| Compound | Symmetry | Case | measured | Theory | Atomic volume [Å^3/atom] |
|---|---|---|---|---|---|
| Mg3Ir2In2 | R-3m | - | - | DFT-r2SCAN | 18.7 |
| La$_{17}$Sn$_6$ReO$_{36}$ | P1 | - | - | DFT-r2SCAN | 17.5 |
| Cu$_4$HfTe$_4$ | R3m | - | - | r2SCAN+rVV10 | 23.6 |
| Fe$_5$Co$_4$Ge | C2/m | - | - | DFT-r2SCAN | 11.5 |
| Pb3CdSe4 | R-3m | - | - | r2SCAN+rVV10 | 27.2 |
| Y$_5$Se$_2$S$_5$ | C2/m | - | - | r2SCAN+rVV10 | 23.6 |
| Y$_2$CoGa$_8$ | P4/mmm | - | - | DFT-r2SCAN | 17.7 |
| ScIrAs | Pnma | - | - | DFT-r2SCAN | 16.4 |
| spinel ZnGa$_2$O$_4$ | Fd$\bar{3}$m | - | - | DFT-HSE06 | 10.3 |
| TlGeI$_3$ | Pnma | - | - | r2SCAN+rVV10 | 35.9 |
| Co$_3$Ga$_2$Ge$_2$ | Immm | - | - | r2SCAN+rVV10 | 12.9 |
| LiNi$_2$Se$_2$ | P$\bar{3}$m1 | - | - | DFT-r2SCAN | 16.2 |
| VS$_2$I$_2$ | P$\bar{1}$ | - | - | r2SCAN+D4 | 28.1 |
| HgGa2O4 | Fd-3m | - | - | r2SCAN+rVV10 | 11.6 |
| BiAuO$_2$ | C2/c | - | - | DFT-r2SCAN | 19.3 |
| ZrFe6Ge4 | R-3m | - | - | DFT-r2SCAN | 13.7 |
| Pa$_3$Si | Pm$\bar{3}$m | - | - | DFT-r2SCAN | 21.9 |
| Ca$_2$BeP$_2$ | Cmc2$_1$ | - | - | DFT-HSE06 | 21.2 |
| Mg32C15Sb | Im-3m | - | - | r2SCANh | 13.9 |
| Hg$_{12}$Cd$_{11}$VO$_{24}$ | C2/m | - | - | DFT-r2SCAN | 16.1 |
| Ba$_3$Y$_4$O$_9$ | R32 | - | - | DFT-r2SCAN | 17.1 |
| Rb$_2$LiGaF$_6$ | R$\bar{3}$m | - | volume 14.17 Å³/atom (diffraction) | r2SCAN+rVV10 | 13.7 |
| Hf6Fe16Si7 | Cm | no spin | - | DFT-r2SCAN | 12.5 |
| BaHf$_4$Se$_8$ | R$\bar{3}$m | - | - | r2SCAN+rVV10 | 29.1 |